First-principles data

## Hg3SnSe2Br6 (No. 12)
r2SCAN results
volume: 32.8 Å3/atom

## AgCu8In3 (No. 160)
PBEsol results
volume: 14.1 Å3/atom

## NbIr (No. 123)
LDA results
volume: 15.3 Å3/atom
measured: volume 15.68 Å³/atom (diffraction)

## CaLaAuSSe2 (No. 63)
WC results
volume: 23.9 Å3/atom

## Si7GeSn6 (Imm2), at 2 GPa
PBEsol results
volume: 25.2 Å3/atom

## Mn7Pd9 (No. 139), at 9 GPa
r2SCAN results
remark: not the ground state
volume: 14.3 Å3/atom

## TiCo7 (P-6m2), -0.75% biaxial strain in the (0001) plane
MEAM (force field) results
volume: 11.3 Å3/atom

## Mn3B2 (P4/mbm), at 6 GPa
PBEsol results
volume: 8.3 Å3/atom

## InAl5NAs5 (No. 156)
GFN1-xTB (tight binding) results
volume: 20.6 Å3/atom

## AgFeSnSe4 (Imma)
PBEsol results
volume: 22.0 Å3/atom

## rock-salt VN (Fm-3m), at 12 GPa
rSCAN results
volume: 8.4 Å3/atom
measured: VN (Fm-3m) at ambient pressure: volume 8.79 Å³/atom (diffraction)

## CH4P2Se (No. 18), at 0.5 GPa
r2SCAN+D3(BJ) results
volume: 15.0 Å3/atom